[hybrid DFT (HSE06)] Al4CdAs4Se (R3m), substitutional sulfur on the arsenic site (site 1 of 4), 1 out of 16: substitutional energy = 0.59 eV
[hybrid DFT (HSE06)] vacancy-ordered double perovskite Cs2TeBr6: calculated width of the largest electronic gap close to EF = 2.796 eV, calculated energy of the lowest unoccupied state relative to the highest occupied state = 2.796 eV; vs expt.: optical gap = 2.2 eV (optical)
[DFT-PBEsol] LaMg3Ca2 (P4/mmm): near-Fermi-level density of states (DOS, window half-width ≈ 0.4 eV) = 0.960 states/eV per atom
[HISS] Ni5Co7 (Pmm2), neutral cobalt vacancy (site 1 of 5), supercell size: 36 atoms (remark: doubtful: the cells may be in different spin or electronic states, so their differences needn't come from the stated change): near-Fermi-level density of states (DOS, window half-width ≈ 0.4 eV) = 0.210 states/eV per atom, near-EF spin polarization = -1.61 %, total spin moment ms of the cell = 50.83 μB, largest local magnetic moment (spin contribution) = 2.187 μB
[DFT-PBEsol] Ag2GeTe3 (Imm2): near-Fermi-level density of states (DOS, window half-width ≈ 0.2 eV) = 0.208 states/eV per atom, arithmetic mean of the Voigt and Reuss shear moduli = 13.66 GPa, Young's modulus (Voigt–Reuss–Hill average) = 37.49 GPa, Poisson's ratio (Hill) = 0.372, longitudinal acoustic velocity (polycrystalline average) = 3.305 km s⁻¹, shear sound speed (polycrystalline) = 1.494 km s⁻¹
[DFT-PBEsol] CoCeGe3 (I4mm), (100) slab, film 6.4 angstroms in thickness: WF = 4.06 eV
[DFT-PBEsol] V2IrTe6 (C2/m), (110) surface, 7.7 Å film: total magnetic moment per atom = 0.00 μB per atom
[hybrid DFT (HSE06)] IrFe4, slab model of the (110) surface, parent-cubic {310} orientation, with a thickness of about 9 Å: total magnetic moment per atom = 2.63 μB per atom
[PET-OMAD-S (machine-learned potential)] Ti8V4Pd3Au (Cm): compression modulus = 155 GPa
[DFT (LDA)] PbO2 (Pnnm), (001) slab, film 8.5 angstroms in thickness: surface energy σ = 1.76 J m⁻²
[r²SCAN+SOC] Sc5Y2N7 (C2/m) (remark: doubtful: it includes the strain energy of another functional's geometry): E_form = -2.07 eV atom⁻¹
[HSE12] SnZrMg (P4/nmm), (001) slab, film 7.8 angstroms in thickness: near-Fermi-level density of states (DOS, window half-width ≈ 0.2 eV) = 0.407 states/eV per atom
[HISS] ordered AlP0.6As0.4 (Cm), (010) slab, film 7.8 angstroms in thickness: CBM depth below vacuum = 4.11 eV
[hybrid DFT (HSE06)] VOF2 (P21/c), substitutional chlorine on the oxygen site, 1 out of 8: calculated energy of the lowest unoccupied state relative to the highest occupied state = 3.176 eV, total spin moment ms of the cell = 9 μB, largest local magnetic moment (spin contribution) = 1.587 μB
[OFR2] IrTa3Zr2 (P63/mmc), neutral tantalum-on-iridium antisite defect, supercell size: 36 atoms (remark: doubtful: the average over energy may be far from the value at the Fermi level itself, and can even change the other way): near-Fermi-level density of states (DOS, window half-width ≈ 0.4 eV) = 0.786 states/eV per atom
[LAK] ordered Mg0.5Cd0.5Se (R-3m), (11-20) slab, film 3.9 angstroms in thickness: CBM depth below vacuum = 3.95 eV